Calculations on strontium titanate (SrTiO3) (space group R-3, no. 148) (biaxially strained by +3% in the (10-10) plane) with rigid-ion Morse (force field) yield a volume of 14.3 Å³ per atom. When unstrained SrTiO3 (Pm-3m) is measured, the volume is 11.85 Å³/atom (diffraction).
With HSE06, we obtain for RuMo3CN (space group Imm2) a density of states within about 0.2 eV of the Fermi level of 0.329 states/eV per atom.
Calculations on HfRu2B2 (space group I4/mmm) (at 12 GPa) with PET-MAD-S 1.6 (machine-learned potential) (remark: without LO-TO splitting) yield a highest zone-center phonon of 544 cm⁻¹.
Calculations on NiIn2 (space group Fm-3m) with PBEsol yield a volume of 19.2 Å³ per atom.
Calculations on tin telluride (SnTe) (space group P42/mmc, no. 131) with r²SCAN yield a density of states within about 0.2 eV of the Fermi level of 0.621 states/eV per atom, a Drude plasma energy (mean over directions) of 4.799 eV, a Drude plasma energy (in the basal plane) of 3.925 eV, a Drude plasma energy (along c) of 6.186 eV, a resistivity times mean free path, ρλ (mean over directions) of 16.10 10⁻¹⁶ Ω m² and a resistivity times mean free path, ρλ (in the basal plane) of 22.55 10⁻¹⁶ Ω m².
Calculations on Au6Sn2BiSb3 (space group Amm2, no. 38) with r²SCAN yield a mean distance from Bi to its 6 nearest neighbours of 2.901 Å.
Calculations on MoN2F4 (space group P-1, no. 2) (P = 4 GPa) with vdW-DF2 yield a largest spin moment on one atom of 1.706 μB.
Calculations on Ca4SeTe3 (space group Cmmm, no. 65) (+3% strain applied along the [010] axis) with r²SCAN yield a static dielectric constant of 13.1.